W2Mo2SeTe7 (P3m1) / rev-vdW-DF2 / unit cell dimension a 3.504 Å / cell length c 27.93 Å / density 8.564 g/cm^3 / average nearest-neighbor distance ⟨dNN⟩ 2.704 Å / smallest first-neighbour distance of molybdenum 2.725 Å / largest Mo–ligand distance in the first coordination shell 2.727 Å
monoclinic HfO2, biaxially strained by -1.5% in the (001) plane / DFT-PBEsol / average volume per atom 11.2 Å³ per atom [measured: unstrained HfO2 (P21/c): volume 11.53 Å³/atom (diffraction)]
Pb1 S6 Sn1 Ti2 (P4/mmm) / MACE-MPA-0 (machine-learned potential) / lowest optical phonon frequency at Γ (imaginary shown as negative) -137.7 cm⁻¹
Zn2SeTe (P3m1) / DFT-PBEsol / lowest optical phonon frequency at Γ (imaginary shown as negative) 41.64 cm⁻¹
2H-SiC (P63mc), biaxially strained by +2% in the (0001) plane / GFN1-xTB (tight binding) / average volume per atom 11.7 Å³ per atom [measured: unstrained SiC (P63mc): volume 10.34 Å³/atom (diffraction)]
LaCoO3 (Imma), -1.5% biaxial strain in the (010) plane / DFT (LDA) / DOS within ~0.2 eV of EF 0.647 states/eV per atom / largest single-site spin moment (m_max) 0.000 μB
PbTiO3 (P4mm), +1.2% biaxial strain in the (001) plane / DFT-PBEsol / average volume per atom 12.6 Å³ per atom [measured: unstrained PbTiO3 (P4mm): volume 12.62 Å³/atom (298 K, diffraction)]
O7 Sc3 Ta1 (C2221), biaxially strained by -0.8% in the (010) plane / DFT-PBEsol / hole effective mass mh* harmonically averaged over directions 1.814 m_e / energy relative to the unstrained structure 1.786 meV per atom / mean in-plane normal stress in the tension-positive convention -2.746 GPa